First-principles data

formula & space group & case & theory & remark & result & measured \\
\hline
trigonal TaMo₂ReS₈ & P3m1 & - & LDA & - & magnetic moment 0.01 μB per atom & - \\
tetragonal RbCuTaN₂ & P-4m2 & - & SCAN & - & density of states within about 0.2 eV of the Fermi level 0.548 states/eV per atom & - \\
tetragonal Li₃SbO₄ & I4/mmm & ε_biax = +0.8% in the (001) plane & vdW-DF-cx & - & calculated smallest direct gap 1.657 eV & - \\
tetragonal Pb₂HfSnO₆ & P4/mmm & - & PBE & doubtful & hole mass (harmonic mean over directions) 1.701 m_e & - \\
Cu3Bi2PS6 & P-3m1 & - & PBE & - & lattice constant a 3.774 Å; lattice constant c 18.02 Å; density 6.217 g/cm³; mean distance to the nearest neighbour 2.599 Å & - \\
orthorhombic TiTaSiGe & Pmmm & - & PBEsol & - & lattice constant a 3.571 Å; lattice constant b 4.606 Å; lattice constant c 7.544 Å; density 8.818 g/cm³; mean distance to the nearest neighbour 2.579 Å; shortest distance from Si to its first shell of neighbours 2.566 Å & - \\
trigonal NbMo₂ReS₈ & P3m1 & ε_biax = -3% in the (0001) plane & rev-vdW-DF2 & doubtful & largest spin moment on one atom 0.000 μB & - \\
γ-AgI & - & zinc-blende starting geometry & PBEsol & without LO-TO splitting & highest zone-center phonon 107 cm⁻¹ & AgI (P63mc): highest zone-centre phonon 112 cm⁻¹ (nanostructure, Raman scattering) \\
KV2InF10 & Pmma & - & PBE+U & - & magnetic moment 0.00 μB per atom & - \\
KMnSi2O6 & C2/c & - & PBE+U & - & volume 12.0 Å³ per atom & - \\
monoclinic Mo₂S₃Se & P2₁/m & (001) in-plane biaxial strain of +2.4%, no out-of-plane cell relaxation & GLLB-SC & - & calculated smallest direct gap 1.488 eV & - \\
Li7Ge2 & Cmmm & - & PET-OMAD-S (machine-learned potential) & - & shear modulus (Hill average) 24.36 GPa; Young's modulus (Hill average) 58.08 GPa; Poisson's ratio (Hill average) 0.192; longitudinal speed of sound in a polycrystal 5.135 km/s; transverse speed of sound in a polycrystal 3.170 km/s; elastic Debye temperature 424.4 K & - \\